With r2SCAN, we obtain for hexagonal Al5C3N (P6_3/mmc, no. 194) a Pugh's ratio B/G of 1.45, a speed of sound (longitudinal) of 10.6 km/s, a S-wave velocity VS of 6.36 km/s, a vm of 7.03 km/s, a θ_Debye of 939 K and a κ_min of 2.6 W/m-K.
Calculations on tetragonal Ti10ZnSb5 (I422, no. 97) with r2SCAN yield a n(Sb 5p) per atom summed over filled states of 3.8 and a centroid of the occupied Sb 5p PDOS (EF = 0) of -3.95 eV.
Calculations on RhF5 (C2/c) with r2SCAN+rVV10 yield a n(Rh 4d) per atom summed over filled states of 6.4, a VBM-referenced center of mass of the occupied Rh 4d partial DOS of -4.53 eV, a n(F 2p) per atom summed over filled states of 5.4 and a VBM-referenced center of mass of the occupied F 2p partial DOS of -3.41 eV.
Calculations on Pb2GeSbS5 (Cmc21) with r2SCAN+rVV10 yield a ΔEf of -0.5 eV per atom.
Calculations on Rb2B10O14(OH)4·H2O (P-1) with r2SCAN yield a volume of 11 Å³ per atom. As measured, it has a volume of 10.92 Å³/atom (diffraction).
Calculations on tetragonal Li3Mg4Cu (P4/mmm, no. 123) with r2SCAN yield a spectral extent of optical hyperbolicity of 0.00 eV and a mean imaginary part of the interband dielectric function from 800 to 2500 nm of 10.
Calculations on cubic EuRuCdH6 (F-43m, no. 216) with r2SCAN yield a magnetic moment of 0.8 Bohr magnetons per atom.
Calculations on monoclinic Pb2HgO2IBr (Cm, no. 8) with HSE06 yield a theoretical band gap of 2.8 eV.